{"formula": "trigonal BiO6PbPt", "sg": "No. 149", "xc": "r2SCAN+rVV10", "density of states within about 0.2 eV of the Fermi level [states/eV per atom]": 0.307}
{"formula": "rhombohedral AuNa3Te2", "sg": "No. 167", "xc": "BLYP", "remark": "doubtful: it includes the strain energy of another functional's geometry", "energy of formation [eV per atom]": -0.90}
{"formula": "Si", "sg": "Ia-3", "experimental value": "Si (Fd-3m): shear modulus = 66.5 GPa, Poisson's ratio = 0.23 (substrate); Si (phase not stated): Young's modulus = 165 GPa (melt-infiltrated phase in composite matrix, nanoindentation)", "xc": "r2SCAN meta-GGA", "shear modulus (Hill average) [GPa]": 77.27, "Young's modulus (Hill average) [GPa]": 181.5, "elastic constant C11 [GPa]": 199.8, "elastic constant C12 [GPa]": 39.50, "elastic constant C44 [GPa]": 75.40, "Poisson's ratio (Hill average)": 0.174}
{"formula": "rhombohedral BeCd3S3Te", "sg": "No. 160", "xc": "evGW0@r2SCAN", "computed band gap [eV]": 2.28}
{"formula": "trigonal AlAsGa2P2", "sg": "No. 164", "xc": "TM", "density of states within about 0.2 eV of the Fermi level [states/eV per atom]": 0.406}
{"formula": "ilmenite CdO3Sn", "case": "+2.4% biaxial strain in the (10-10) plane", "xc": "DFT (PBEsol)", "remark": "doubtful", "mean electronic relative permittivity": 5.100, "long-wavelength refractive index (mean over directions)": 2.258}
{"formula": "rhombohedral AlBa2Ge", "sg": "No. 160", "xc": "DFT (PBEsol)", "resistivity times mean free path, ρλ (mean over directions) [10⁻¹⁶ Ω m²]": 21.94, "resistivity times mean free path, ρλ (in the basal plane) [10⁻¹⁶ Ω m²]": 18.35, "resistivity times mean free path, ρλ (along c) [10⁻¹⁶ Ω m²]": 36.06, "Poisson's ratio (Hill average)": 0.280}
{"formula": "tetragonal AlPt5Si", "sg": "No. 123", "xc": "HSE06 hybrid DFT", "elastic constant C33 [GPa]": 358.1, "elastic constant C44 [GPa]": 98.60, "Poisson's ratio (Hill average)": 0.323, "longitudinal speed of sound in a polycrystal [km/s]": 4.737, "transverse speed of sound in a polycrystal [km/s]": 2.422, "elastic Debye temperature [K]": 327.9}
{"formula": "tetragonal Pt3RhZn4", "sg": "No. 123", "xc": "PET-OMat-S (machine-learned potential)", "lowest optical phonon at the zone centre (negative if imaginary) [cm⁻¹]": 65.57}
{"formula": "tetragonal CuSn2", "sg": "No. 140", "xc": "r2SCAN meta-GGA", "lowest optical phonon at the zone centre (negative if imaginary) [cm⁻¹]": 64.38}
{"formula": "tetragonal Sn2Ta", "sg": "No. 140", "xc": "r2SCAN meta-GGA", "lattice constant a [Å]": 6.944, "lattice constant c [Å]": 5.546, "density [g/cm³]": 10.39, "mean distance to the nearest neighbour [Å]": 2.896}
{"formula": "orthorhombic Ag2Cl3In", "sg": "No. 71", "xc": "HSE06 hybrid DFT", "computed band gap [eV]": 3.14}
{"formula": "rhombohedral Ga2In2N3Sb", "sg": "No. 160", "xc": "HSE06 hybrid DFT", "computed band gap [eV]": 0.00}
{"formula": "tetragonal CoIn3Ni2", "sg": "No. 123", "xc": "DFT (PBEsol)", "transverse speed of sound in a polycrystal [km/s]": 2.280, "elastic Debye temperature [K]": 310.5}
{"formula": "GaAlPSb", "sg": "P-4m2", "xc": "MS2", "remark": "doubtful: it includes the strain energy of another functional's geometry", "energy of formation [eV per atom]": -0.31}
{"formula": "CdSe", "sg": "Fm-3m", "case": "+2.4% biaxial strain in the (110) plane, other dimensions held", "experimental value": "unstrained CdSe (phase not stated): band gap = 1.74 eV (direct, approximate)", "xc": "HSE06 hybrid DFT", "remark": "doubtful", "computed band gap [eV]": 0.45}
{"formula": "monoclinic ordered CaMgSi1.5Ge1.5", "sg": "No. 6", "xc": "DFT-LDA", "volume [Å³ per atom]": 22.3}
{"formula": "tetragonal MgS3Zn2", "sg": "No. 119", "case": "at 3 GPa", "xc": "vdW-DF3-opt1", "volume [Å³ per atom]": 19.6}
{"formula": "trigonal O8PdSrV2", "sg": "No. 147", "xc": "PET-MAD-S 1.6 (machine-learned potential)", "shear modulus (Hill average) [GPa]": 30.22, "Young's modulus (Hill average) [GPa]": 72.81, "elastic constant C11 [GPa]": 64.64, "elastic constant C12 [GPa]": 11.81, "elastic constant C13 [GPa]": 36.21, "elastic constant C33 [GPa]": 98.88}
{"formula": "orthorhombic Co2Si2TaTi", "sg": "No. 38", "case": "-2.4% biaxial strain in the (010) plane", "xc": "PET-OMat-S (machine-learned potential)", "remark": "without LO-TO splitting", "top optical phonon [cm⁻¹]": 415}
{"formula": "trigonal Hf2S3Se3Zr", "sg": "No. 156", "xc": "HSE06+D3(BJ)", "computed band gap [eV]": 1.08}
{"formula": "tetragonal Cl4CuIn", "sg": "No. 82", "xc": "HSE06 hybrid DFT", "remark": "doubtful: it relaxed to a cell whose proportions differ from the given one's by over 8%", "energy of formation [eV per atom]": -1.01}
{"formula": "tetragonal Ga4LuTi2", "sg": "No. 139", "xc": "r2SCAN meta-GGA", "volume [Å³ per atom]": 17.1}
{"formula": "tetragonal Cd3GaPt4", "sg": "No. 139", "xc": "r2SCAN meta-GGA", "lowest optical phonon at the zone centre (negative if imaginary) [cm⁻¹]": 60.17}
{"formula": "tetragonal CsKSe", "sg": "No. 129", "xc": "PET-OMAD-S+D3(BJ) (machine-learned potential)", "volume [Å³ per atom]": 35.6}
{"formula": "Li2Ga2SeSTe2", "sg": "P1", "xc": "PET-OMAD-S+D3(BJ) (machine-learned potential)", "bulk modulus [GPa]": 38}
{"formula": "ZnSc4C2S", "sg": "P-6m2", "xc": "r2SCAN meta-GGA", "density of states within about 0.2 eV of the Fermi level [states/eV per atom]": 0.667}
{"formula": "Hf2TiSe6", "sg": "C2/m", "xc": "r2SCAN+D3(BJ)", "volume [Å³ per atom]": 24.2}
{"formula": "hexagonal GeSe", "experimental value": "GeSe (Pnma): formation enthalpy = -50.3 kJ/mol (298.15 K)", "xc": "TPSS", "remark": "doubtful: it includes the strain energy of another functional's geometry", "energy of formation [eV per atom]": -0.28}
{"formula": "triclinic BiCuO8W2", "sg": "No. 1", "case": "+0.5% biaxial strain in the (001) plane", "experimental value": "unstrained BiCuO8W2 (P1): volume = 13.12 Å³/atom (diffraction)", "xc": "PET-MAD-S 1.6 (machine-learned potential)", "volume [Å³ per atom]": 13.4}
{"formula": "tetragonal GeHg2Te4", "sg": "No. 82", "case": "+3.38% shear strain between [001] and [100]", "experimental value": "unstrained GeHg2Te4 (I-4): band gap = 0.4 eV (polycrystal, Goldsmid-Sharp estimate from the measured Seebeck maximum)", "xc": "vdW-DF3-opt1", "computed band gap [eV]": 0.00}
{"formula": "trigonal CoMg2O3", "sg": "No. 164", "xc": "PBEsol+DMFT", "computed band gap [eV]": 4.31}